Simulation summary

Compound  Symmetry  System  Functional  Volume [Å^3/atom]  expt.
tetragonal CuFr5O2Te  P4/mmm  -  optPBE-vdW  41.1  -
monoclinic Y3LaTe4F4  P2/m  -  PET-MAD-S 1.6 (machine-learned potential)  25.3  -
triclinic C2BrNO  P-1  at 3 GPa  r2SCAN+D3(BJ)  15.4  -
tetragonal TlZnSr4  P4/mmm  -  MACE-MPA-0 (machine-learned potential)  39.5  -
cubic BaF2  Fm-3m  started as C2/m  r²SCAN  19.8  volume 19.86 Å³/atom (diffraction)
hexagonal TaHfCSb  P-6m2  -  GGA-PBEsol  16.1  -
RuO2  P42/mnm  +1% uniaxial strain along [100]  r2SCAN+SOC  10.4  unstrained RuO2 (P42/mnm): volume 10.46 Å³/atom (diffraction)
tetragonal AlBAs2  P-4m2  -3% biaxial strain in the (100) plane  WC  17.2  -
Cs4AgI3  Cmmm  at 8 GPa  rSCAN  38.3  -
CdTl4P4S  R3m  -  SevenNet-l3i5 (machine-learned potential)  28.3  -
tetragonal SnAg2MgSe4  P-42m  +3% uniaxial strain along [001]  PET-MAD-S 1.6 (machine-learned potential)  27.5  -
cubic RuMg2H6  Fm-3m  -  optB88-vdW  8.1  -
Ti5Al2  C2/m  at 6 GPa  GGA-PBEsol  15.4  -
rhombohedral Cd5STe4  R3m  +1.6% uniaxial strain along [1-100]  GGA-PBEsol  32.3  -
orthorhombic Cd3S2Te  Imm2  -  HSE  28.4  -
rhombohedral B5N2P2As  R3m  -  r2SCAN+SOC  9.8  -